Task: estimate the r2SCAN+U result for Na2FeAlO4 (P41).
Answer: formation enthalpy -2.32 eV per atom

Q: What does GGA-PBEsol give for keatite (silica)?
A: The formation enthalpy is -2.84 eV per atom.
Experiment gives SiO2 (alpha quartz, P3121) a formation enthalpy of -910.7 kJ/mol (single crystal, 298.15 K).

Q: What does r²SCAN give for D023 ZrAl3 (I4/mmm)?
A: The formation enthalpy is -0.53 eV per atom.
In the lab, ZrAl3 (I4/mmm) shows a formation enthalpy of -206.4 kJ/mol (D023 tetragonal (tI16), 298 K, solution calorimetry in liquid Al).

Task: estimate the r²SCAN result for Hf₆NiAlSb (P6̄2c, #190).
Answer: formation enthalpy -0.45 eV per atom

Q: What does r2SCAN+rVV10 give for V6C2N (P-31m)?
A: The formation enthalpy is -0.76 eV per atom.

Task: estimate the r²SCAN result for KLaO₂ (R3̄m, #166).
Answer: formation enthalpy -2.87 eV per atom

Task: estimate the r²SCAN result for Ta₆C₅ (C2/m, #12).
Answer: formation enthalpy -0.72 eV per atom

Q: What does r²SCAN give for LaY₂BiTa₂O₁₂ (P2/c, #13)?
A: The formation enthalpy is -3.09 eV per atom.

Task: estimate the r²SCAN result for Ti4V5Mo3B8C4 (Amm2).
Answer: formation enthalpy -0.81 eV per atom

Q: What does r²SCAN give for Fe₂Co₆H (Fm3̄m, #225)?
A: The formation enthalpy is 0.02 eV per atom.

Task: estimate the r²SCAN result for AlV3O9 (C2/c).
Answer: formation enthalpy -2.65 eV per atom

Q: What does GGA-PBEsol give for Zr18Mo8B3 (C2/m)?
A: The formation enthalpy is -0.15 eV per atom.

Q: What does r²SCAN give for Na₃CuTa₂Sb₂O₁₂ (P4₂/n, #86)?
A: The formation enthalpy is -2.16 eV per atom.

Q: What does r²SCAN give for ErOsIr (Imma)?
A: The formation enthalpy is -0.65 eV per atom.

Task: estimate the r²SCAN result for HfTi₂W (Fm3̄m, #225).
Answer: formation enthalpy 0.14 eV per atom

Q: What does r²SCAN give for Ti2AlN (R-3m)?
A: The formation enthalpy is -1.22 eV per atom.

Q: What does r²SCAN give for YCo₂Si₂ (I4/mmm, #139)?
A: The formation enthalpy is -0.76 eV per atom.

Task: estimate the r2SCAN+rVV10 result for MgBe₂N₂ (P3̄m1, #164).
Answer: formation enthalpy -1.26 eV per atom

Q: What does r2SCAN+rVV10 give for LaSc₂₆Bi₁₃ (Amm2, #38)?
A: The formation enthalpy is -0.66 eV per atom.

Task: estimate the r²SCAN result for orthorhombic ditungsten carbide.
Answer: formation enthalpy -0.01 eV per atom
In experiments on W2C (hexagonal), the formation enthalpy is -26.4 kJ/mol (298 K).

Task: estimate the r²SCAN result for YB2C2 (P4/mbm).
Answer: formation enthalpy -0.54 eV per atom

Task: estimate the r²SCAN result for tungsten carbide (I4₁md, #109).
Answer: formation enthalpy -0.16 eV per atom
Experiment gives WC (α, P-6m2) a formation enthalpy of -9.67 kcal/mol (298.15 K).

Task: estimate the r²SCAN result for YU2C3 (I4/mmm).
Answer: formation enthalpy -0.33 eV per atom

Q: What does r2SCAN+rVV10 give for Sr₃Cd₂Sb₂F₄ (I4/mmm, #139)?
A: The formation enthalpy is -2.59 eV per atom.